CoNi2 (C2/m) (-2% uniaxial strain along [010]) was studied in vdW-DF2, where its net magnetic moment μ equals 0.9 Bohr magnetons per atom.
Within LDA, Co6GeV (P4/mmm) is found to have a net magnetic moment μ of 0.5 Bohr magnetons per atom.
Within r²SCAN, Ir4Sc3V (R-3m) is found to have a net magnetic moment μ of 0.3 Bohr magnetons per atom.
CrIO6Tl (C2) (ferromagnetic alignment) was studied in Hartree-Fock, where its net magnetic moment μ equals 0.2 Bohr magnetons per atom.
Fe3SnCd2 (P4/mmm) (on the lattice of Fe3GaCd2) was studied in LDA (remark: doubtful: it relaxed to a cell whose proportions differ from the given one's by over 8%), where its net magnetic moment μ equals 0.8 Bohr magnetons per atom.
Within PBEsol+U, AlCrGaInO6 (R3) (ferromagnetic alignment) is found to have a net magnetic moment μ of 0.3 Bohr magnetons per atom.
Within CAM-B3LYP, CaFeO6Sb2 (R3) (same cell size and shape as CaFeBi2O6) is found to have a net magnetic moment μ of 0.4 Bohr magnetons per atom.
Within HSE06, Co2Ni2Pt3 (I4mm) (-1.2% [110] uniaxial strain) (remark: doubtful: the cell isn't fully relaxed) is found to have a net magnetic moment μ of 1.0 Bohr magnetons per atom.
Co2Fe3MnNi4 (Pmm2) was studied in HSE06, where its net magnetic moment μ equals 2.0 Bohr magnetons per atom.
MnPt15 (Pm-3m) was studied in vdW-DF2, where its net magnetic moment μ equals 0.2 Bohr magnetons per atom.
CsUCuSe3 (Cmcm) (+1.5% biaxial strain in the (100) plane) was studied in LDA, where its net magnetic moment μ equals 0.3 Bohr magnetons per atom.
Ru2Co5 (R-3m) was studied in r2SCAN+rVV10, where its net magnetic moment μ equals 1.4 Bohr magnetons per atom.
W3Cr3C2N4 (P3m1) (on the lattice of Nb3Cr3C2N4) was studied in HSE06, where its net magnetic moment μ equals 0.6 Bohr magnetons per atom.
CaCo5 (P6/mmm) (shear strain of +3.6% between the [11-20] and [1-100] directions) was studied in MGGAC (remark: doubtful: the cells may be in different spin or electronic states, so their differences needn't come from the stated change), where its net magnetic moment μ equals 1.4 Bohr magnetons per atom.
Within rVV10+SOC, INdO (P4/nmm) (same cell size and shape as NdOAt) is found to have a net magnetic moment μ of 1.0 Bohr magnetons per atom.
Within r2SCAN+SOC, Fe2Nb3W (P4/mmm) (collinear AFM, moments changing sign from one (100) plane to the next) is found to have a net magnetic moment μ of 0.0 Bohr magnetons per atom.
MnPd5As (P4/mmm) (-2% biaxial strain in the (001) plane) was studied in GGA-PBEsol (remark: not the ground state), where its net magnetic moment μ equals 0.0 Bohr magnetons per atom.
NiPd4Rh (Amm2) was studied in BLYP, where its net magnetic moment μ equals 0.6 Bohr magnetons per atom.
Within GGA-PBEsol, F6FeNi (R-3) (under 2 GPa pressure) is found to have a net magnetic moment μ of 0.7 Bohr magnetons per atom.
Within r²SCAN, Fe2Ga3InSe8 (C2) (FM) is found to have a net magnetic moment μ of 0.6 Bohr magnetons per atom.
AuF6Ir (R-3) was studied in r²SCAN, where its net magnetic moment μ equals 0.2 Bohr magnetons per atom.
Fe7Ni5Pt2 (P4/mmm) was studied in r²SCAN, where its net magnetic moment μ equals 1.7 Bohr magnetons per atom.
MoS8Ti2Zr (P2/m) (-0.75% [100] uniaxial strain) was studied in rVV10, where its net magnetic moment μ equals 0.1 Bohr magnetons per atom.
CrF6Hf (I4/mmm) was studied in HSE06, where its net magnetic moment μ equals 0.5 Bohr magnetons per atom.
Within LDA, FeCo2Sn (P4/mmm) (-0.8% biaxial strain in the (001) plane) is found to have a net magnetic moment μ of 1.2 Bohr magnetons per atom. Measurements on FeCo2Sn (Fm-3m) find a saturation moment per atom of 1.295 μB (film, 5 K, magnetometry).
Within MS2, CrLiSe2 (R-3m) is found to have a net magnetic moment μ of 0.8 Bohr magnetons per atom.
Cs2F6FeRb (I4/m) (FM) was studied in MGGAC, where its net magnetic moment μ equals 0.5 Bohr magnetons per atom.
Al7Mn3 (P3m1) was studied in GGA-PBEsol, where its net magnetic moment μ equals 0.1 Bohr magnetons per atom.
AlSnV6 (Pm-3) was studied in LDA (VWN), where its net magnetic moment μ equals 0.0 Bohr magnetons per atom.
LaFeO3 (Imma) (+1.6% biaxial strain in the (001) plane, other dimensions held) was studied in GGA-PBEsol, where its net magnetic moment μ equals 0.6 Bohr magnetons per atom. Measurements on unstrained LaFeO3 (orthorhombic perovskite, Pnma) find a saturation moment per atom of 0.0088 μB (single crystal, in a saturating field, weak ferromagnetic moment of canted antiferromagnet).
CsMnO4Rb2 (I-42m) (under 1.5 GPa pressure) was studied in LAK, where its net magnetic moment μ equals 0.2 Bohr magnetons per atom.
Within TASK, Co2Ni3Pt (P3m1) is found to have a net magnetic moment μ of 1.1 Bohr magnetons per atom.